First-principles data

Crystal & Symmetry & Case & experimental value & Theory & Computed electronic band gap [eV] \\
\hline
Cd$_3$MgTe$_4$ & Cm, monoclinic & - & - & GGA-PBEsol & 1.03 \\
SbBO$_3$ & P-1, triclinic & 2D sheet, 4 layers & - & HSE03 & 3.97 \\
GaInS$_3$ & Cmc2$_1$, orthorhombic & - & GaInS3 (P61): band gap = 2.73 eV (imaging spectroscopic ellipsometry) & HSE06+D3(BJ) & 2.81 \\
La4Zn2O & I4/mmm & - & - & GGA-PBEsol & 0.00 \\
Rh4Co & I4/m & (110) surface, 8.3 Å film & - & vdW-DF-C09 & 0.00 \\
Au$_2$Ca$_5$ & C2/c, monoclinic & (001)-oriented surface, 7.6 Å film & - & HSE & 0.00 \\
AlZn$_3$Y$_4$ & R-3m, rhombohedral & (10-10)-oriented surface, 5.8 Å film & - & r²SCAN+D3(BJ) & 0.00 \\
FrAuI2Cl & I4/mmm & (100) surface, 12.2 Å film & - & r²SCAN & 0.94 \\
Sc2Cu3 & I4/mmm & - & - & HISS & 0.00 \\
Ni5In3 & Cmmm & - & - & HSE & 0.00 \\
Fe4Co4Si3Ge & Pm & - & - & vdW-DF-cx & 0.00 \\
Cu$_2$Sb$_2$Se$_5$ & C2/m, monoclinic & - & - & vdW-DF2 & 0.00 \\
HPbOI & Pnma & (010) surface, 8.3 Å film & - & HSE & 3.73 \\
InCaF$_6$ & Fm-3m, cubic & (001)-oriented surface, 8.6 Å film & - & HSE & 0.00 \\
In$_5$Pt & I4/mcm, tetragonal & (110)-oriented surface, 3.5 Å film & - & HISS & 0.00 \\
AgHg2GaSe3S & Cm & - & - & PBE0-1/3 & 1.85 \\
FeCa$_4$O$_5$ & I4/m, tetragonal & (100)-oriented surface, 3.7 Å film & - & GGA-PBEsol & 0.53 \\
Ti2ZrMoC4 & R3m & (11-20) surface, 6.2 Å film & - & r²SCAN+D3(BJ) & 0.00 \\
In$_5$NP$_3$As & R3m, rhombohedral & - & - & WC & 0.00 \\
NbTaHf$_2$Ge$_2$ & Immm, orthorhombic & - & - & N12 & 0.00 \\
LiGeBiTe$_3$ & P3m1, trigonal & (11-20)-oriented surface, 8.5 Å film & - & GGA-PBEsol & 0.76 \\
Eu$_2$H$_3$Br & P-3m1, trigonal & (11-20)-oriented surface, 4.0 Å film & - & HSE & 2.10 \\
PtRu$_4$Sc$_5$ & P4/mmm, tetragonal & (101)-oriented surface, 12.5 Å film & - & HSE & 0.00 \\
Sn$_2$Pd$_2$Ba & P4/nmm, tetragonal & (100)-oriented surface, 4.7 Å film & - & HSE & 0.00 \\